We ran HSE06 on a neutral phosphorus-on-aluminum antisite (P_Al) (site 2 of 3) in rhombohedral In3Al3PAs5 (space group R3, no. 146) (24-atom cell) and found that its calculated widest band gap in the vicinity of the Fermi level is 0.529 eV and its calculated HOMO-LUMO gap is 0.529 eV.
We ran HSE06 on Co3B2O6 kotoite (remark: not the ground state) and found that its calculated widest band gap in the vicinity of the Fermi level is 3.831 eV, its calculated HOMO-LUMO gap is 3.831 eV and its largest local magnetic moment (spin contribution) is 2.716 μ_B.
When substitutional hafnium on the scandium site (Hf_Sc) in monoclinic Rb2YScSe4 (space group P2/m, no. 10) (1 in 4) is calculated with r2SCAN+D3(BJ)-ATM, the calculated widest band gap in the vicinity of the Fermi level is 1.885 eV and the calculated HOMO-LUMO gap is 0.000 eV.
We ran HSE06 on a neutral manganese-on-thallium antisite (Mn_Tl) in cubic Tl2CdMnF6 (space group Fm-3m, no. 225) (30-atom cell) (remark: doubtful: the moment doesn't fit the electron count, so bands are partly filled on this k-mesh) and found that its calculated widest band gap in the vicinity of the Fermi level is 2.606 eV, its calculated HOMO-LUMO gap is 0.000 eV, its net μ_spin per cell is 19.25 μ_B and its largest local magnetic moment (spin contribution) is 4.646 μ_B.
We ran B3LYP on substitutional selenium on the lithium site (Se_Li) in ilmenite LN (1 in 8) and found that its calculated widest band gap in the vicinity of the Fermi level is 2.107 eV, its calculated HOMO-LUMO gap is 0.000 eV, its net μ_spin per cell is 1 μ_B and its largest local magnetic moment (spin contribution) is 0.406 μ_B. Experiment gives undoped LiNbO3 (R3c) an optical gap of 3.8 eV (single crystal, onset of fundamental absorption, approximate).
We ran HSE06 on substitutional yttrium on the indium site (Y_In) in wurtzite indium(III) arsenide (space group P63mc, no. 186) (1 in 18) and found that its calculated widest band gap in the vicinity of the Fermi level is 0.617 eV and its calculated HOMO-LUMO gap is 0.617 eV. As measured, InAs (wurtzite, P63mc) has a band gap of 0.44 eV (nanostructure, 300 K, polarized photocurrent spectroscopy).
We ran r2SCAN+D4 on As substituting for Ga in orthorhombic LaGaO3 (space group Pnma) (1 in 8) and found that its calculated widest band gap in the vicinity of the Fermi level is 3.245 eV and its calculated HOMO-LUMO gap is 3.245 eV. Measurements on undoped LaGaO3 (orthorhombic perovskite, Pnma) find a band gap of 4.4 eV.
When rhombohedral InGa2Al3As6 (space group R3, no. 146) is calculated with r2SCAN+D3(BJ)-ATM, the calculated widest band gap in the vicinity of the Fermi level is 1.318 eV and the calculated HOMO-LUMO gap is 1.318 eV.
We ran r²SCAN on substitutional iodine on the sulfur site (I_S) (6-fold site) in orthorhombic barium hafnium sulfide (BaHfS3) (space group Cmmm, no. 65) (1 in 18) and found that its calculated widest band gap in the vicinity of the Fermi level is 1.387 eV and its calculated HOMO-LUMO gap is 0.000 eV.
When substitutional bismuth on the arsenic site (Bi_As) in rhombohedral RbK2Cu3As2 (space group R-3m, no. 166) (1 in 8) is calculated with revM11, the calculated widest band gap in the vicinity of the Fermi level is 6.316 eV and the calculated HOMO-LUMO gap is 6.316 eV.
We ran HSE06 on a neutral hydrogen interstitial defect (H_i) in triclinic ordered Ga0.5Al0.5P0.875As0.125 (space group P1, no. 1) (32-atom cell) and found that its calculated widest band gap in the vicinity of the Fermi level is 1.538 eV and its calculated HOMO-LUMO gap is 0.000 eV.
When substitutional hafnium on the yttrium site (Hf_Y) (6-fold site) in orthorhombic MgY2O4 (space group Imma, no. 74) (1 in 8) is calculated with AM05, the calculated widest band gap in the vicinity of the Fermi level is 3.568 eV and the calculated HOMO-LUMO gap is 0.000 eV.